## Sb$_8$Se$_6$Te$_5$S, atomically thin sheet, under an in-plane biaxial strain of +1%
DFT-LDA results
remark: doubtful
ionization potential: 4.74 eV

## GeTiO$_4$ (Cmmm)
DFT (PBEsol) results
volume per atom: 9.9 Å³/atom

## MnHfSi (P6$_3$/mmc), constrained to the BeHfSi lattice
DFT (PBE) results
average DOS within approximately ±0.2 eV of the Fermi level: 0.894 states/eV per atom
maximum atom-resolved spin moment: 0.000 μB

## Nb2ZrTiO8 (P-42m)
DFT (PBE) results
ρ: 5.827 g/cc
average nearest-neighbour interatomic distance: 1.981 angstrom
lattice parameter along the a axis: 5.007 angstrom
lattice parameter c: 5.149 angstrom
average distance from the Nb site to its 8 nearest neighbors: 2.199 angstrom

## Ba2Zr2Ti3O12 (R-3)
SevenNet-l3i5+D3(BJ) (machine-learned potential) results
remark: without LO-TO splitting
highest optical phonon frequency at Γ: 729 cm^-1

## L12 TaIr3 (Pm-3m), +2.25% biaxial strain in the (001) plane, other dimensions held
DFT (r2SCAN) results
computed electronic band gap: 0.00 eV

## Ni$_3$In$_2$Sb$_2$ (C2/m), +1.5% (001) biaxial strain
DFT (PBEsol) results
average DOS within approximately ±0.2 eV of the Fermi level: 0.400 states/eV per atom
E$_{strain}$: 3.414 meV/atom
average of the two in-plane principal stresses (tension taken as positive): 2.135 GPa

## In$_5$GaAl$_2$N$_8$ (Cm), under biaxial strain of -3.6% in the (001) plane, other dimensions fixed
HSE06@PBE results
computed electronic band gap: 1.79 eV

## AgAl (P6$_3$/mmc)
DFT-LDA results
volume per atom: 15.8 Å³/atom
measured: AgAl (R-3m): volume = 17.18 Å³/atom (diffraction)

## CdZnSeO (I212121)
MACE-MPA-0 (machine-learned potential) results
shear modulus (VRH average): 20.84 GPa
E$_{VRH}$: 57.02 GPa
Poisson's ratio (Voigt–Reuss–Hill average): 0.368
longitudinal sound velocity v$_l$ (polycrystalline): 4.139 km/s
aggregate shear-wave velocity V$_S$: 1.893 km/s
Debye temperature from elastic constants: 236.1 K

## WNbCN (P-6m2), constrained to the HfNbCN lattice
DFT (PBE) results
average DOS within approximately ±0.2 eV of the Fermi level: 0.497 states/eV per atom
Fermi-surface average of v$_F$: 4.588 10⁵ m/s

## In2GaAlO6 (R3)
SevenNet-0 (machine-learned potential) results
remark: without LO-TO splitting
highest optical phonon frequency at Γ: 625 cm^-1

## ZrVN2 (P4/mmm)
DFT (PBEsol) results
total magnetic moment per atom: 0.20 μ_B/atom

## ScPb$_2$TaO$_6$ (Amm2)
WC results
computed lowest direct bandgap: 2.834 eV

## HfZrSi$_2$O$_8$ (I-4m2)
DFT (PBE) results
lattice parameter along the a axis: 6.661 angstrom
lattice parameter c: 6.019 angstrom
ρ: 5.644 g/cc
average nearest-neighbour interatomic distance: 1.723 angstrom
minimum first-shell distance around Zr: 2.149 angstrom
first-shell Zr bond distance (max.): 2.284 angstrom

## KNaI$_2$ (R-3m)
RPBE results
remark: without LO-TO splitting
highest optical phonon frequency at Γ: 135 cm^-1